First-principles data

1. 3R-CuRhO2 (11-20), 4.6 Å film: GGA-PBEsol surface energy per unit area 1.5 J m⁻²
2. Mo5 W1 (#10), Ta dopant on a W site, 25% Ta: r²SCAN N(E) within ~0.4 eV of EF 0.516 states/eV per atom
3. C1 O1 W1 Zr1 (#160), Nb dopant on a Zr site, 1 in 7: r²SCAN N(E) within ~0.4 eV of EF 0.299 states/eV per atom
4. Mo1 Si8 Ti2 V1 (#21): PET-OMat-S (machine-learned potential) shear sound speed (polycrystalline) 5.107 km/s, Debye temperature from elastic constants 702.7 K
5. Br3 Cd3 Cl5 Hg1 (#8): PBE+D3(BJ) average spacing between neighboring layers 6.017 Å
6. C4 Ge4 Pb1 Si6 Sn1 (#6): PET-MAD-S 1.6 (machine-learned potential) incompressibility 102 GPa
7. InAlSb2 (R3m), (11-20) surface, 6.8 Å film: GGA-PBE surface energy per unit area 0.4 J m⁻²
8. Ba1 Ni1 S2 (100) (#129), 4.3 Å film: GGA-PBEsol surface energy per unit area 0.7 J m⁻²
9. In2TeS, sheet: GGA-PBEsol calculated Eg 1.5 eV
10. Mn1 Zn3 (#194): vdW-DF average volume per atom 15 Å³ per atom [measured: Mn1 Zn3 (Pm-3m): volume = 14.38 Å³/atom (diffraction)]
11. Mg3 O4 Zn1 (11-20) (#156), 4.8 Å film: PBE0@PBE calculated Eg 4.8 eV
12. titanium trichloride, Sn dopant on a Ti site in a sheet, 1 in 8: GGA-PBE total spin magnetic moment of the cell 6 Bohr magnetons, largest atomic spin magnetic moment 0.763 Bohr magnetons